formula & functional & volume [Å³/atom] & experiment \\
\hline
alpha-Br3CsPb & r2SCAN+rVV10 & 40.7 & volume = 40.45 Å³/atom (diffraction) \\